First-principles data

Crystal & Symmetry & Case & Theory & Remark & Result & experiment \\
\hline
monoclinic C4HClN2S2 & P2_1/c & at p = 1 GPa & rVV10 & - & volume 14.9 Å³/atom & C4HClN2S2 (P21/c) at ambient pressure: volume = 16.40 Å³/atom (100 K, diffraction) \\
Mg3CdZn3O7 & R3m & -2.4% biaxial strain in the (0001) plane & MACE-MPA-0 (machine-learned potential) & - & volume 12.5 Å³/atom & - \\
monoclinic AuInGeSe2S2 & C2 & - & HSE06 hybrid DFT & - & shortest distance from Ge to its first shell of neighbours 2.237 Å; longest distance from Ge to its first shell of neighbours 2.369 Å & - \\
orthorhombic La4Ir3Zn & Pmm2 & uniaxial ε_[100] = +4.5%, ε⊥ = 0 & vdW-DF-cx & - & density of states within about 0.2 eV of the Fermi level 0.685 states/eV per atom & - \\
TiO & P-62m & -1.5% biaxial strain in the (0001) plane & r2SCAN meta-GGA & doubtful & energy relative to the unstrained cell 6.989 meV/atom & - \\
Au2CuPbS4 & I-42m & - & DFT (PBEsol) & - & density 7.448 g/cm³; mean distance to the nearest neighbour 2.340 Å; lattice constant a 5.657 Å; lattice constant c 11.05 Å; mean distance from the S site to its 4 nearest neighbours 2.440 Å & - \\
monoclinic MgNi2O3 & C2/m & - & HSE06 hybrid DFT & doubtful: two programs disagree under PBEsol & formation energy -1.96 eV/atom & - \\
triclinic CdSnGePAs & P1 & - & DFT-LDA & without LO-TO splitting & highest zone-center phonon 332 cm-1 & - \\
cubic lithium hexafluoroantimonate(V) & Fm-3m & - & SevenNet-l3i5 (machine-learned potential) & - & shear modulus (Hill average) 14.73 GPa; Young's modulus (Hill average) 37.93 GPa; elastic constant C11 50.32 GPa; elastic constant C12 19.51 GPa; elastic constant C44 14.29 GPa; Poisson's ratio (Hill average) 0.288 & - \\
octafluoronaphthalene (C10F8) & - & +1.6% [010] uniaxial strain & rVV10 & - & energy relative to the unstrained cell 0.033 meV/atom; uniaxial stress, positive in tension 0.095 GPa & - \\
orthorhombic KBa2BiO5 & Immm & biaxially strained by -0.5% in the (010) plane & SG4 & - & electron effective mass 0.75 m_e & - \\
PbBPO5 & P3221 & - & MACE-MPA-0 (machine-learned potential) & without LO-TO splitting & highest zone-center phonon 1097 cm-1 & - \\
tetragonal Pt3Pd5 & I-4m2 & - & r2SCAN meta-GGA & - & lattice constant a 3.916 Å; lattice constant c 15.72 Å; density 15.40 g/cm³; mean distance to the nearest neighbour 2.760 Å & - \\
cubic Ba2MgUO6 & Fm-3m & +3% equibiaxial strain in (111), other strain components zero & DFT (PBEsol) & - & static dielectric constant 33.6 & - \\
triclinic ordered AlSeBr0.25Cl0.25I0.5 & P1 & - & PBEsol+D3(BJ) & doubtful & hole mass (harmonic mean over directions) 0.742 m_e & - \\
hexagonal EuHg2 & P6/mmm & - & MACE-MPA-0 (machine-learned potential) & - & bulk modulus 36 GPa & - \\
tetragonal ordered In0.25Ga0.5Al0.25Sb & I-4 & - & MACE-MPA-0 (machine-learned potential) & without LO-TO splitting & highest zone-center phonon 278 cm-1 & - \\
orthorhombic scandium oxyiodide & Pmmn & - & vdW-DF-cx & - & hole mass (harmonic mean over directions) 0.893 m_e & - \\
cubic Cu2Sn3Pb & Pn-3m & - & DFT-LDA & - & bulk modulus 83 GPa & - \\
monoclinic Mg2Cd2Zn3S7 & Cm & - & r2SCAN meta-GGA & - & electron effective mass 0.22 m_e & - \\
Au6In2Ge & C2/m & - & r2SCAN meta-GGA & - & lowest optical phonon at the zone centre (negative if imaginary) -38.08 cm⁻¹ & - \\
cubic K3WO4F & P-43m & - & PET-OMat-S (machine-learned potential) & - & lowest optical phonon at the zone centre (negative if imaginary) 77.50 cm⁻¹ & - \\
As2S3 & P-1 & +1% uniaxial strain along [010] & PET-MAD-S 1.6+D3(BJ) (machine-learned potential) & - & volume 24.8 Å³/atom & unstrained As2S3 (P-1): volume = 24.42 Å³/atom (diffraction) \\
Ca2Co2CuO5 & Amm2 & +2% biaxial strain in the (001) plane & HSE06 hybrid DFT & doubtful: the result may owe much to the strain of another method's geometry & largest spin moment on one atom 2.648 μB & - \\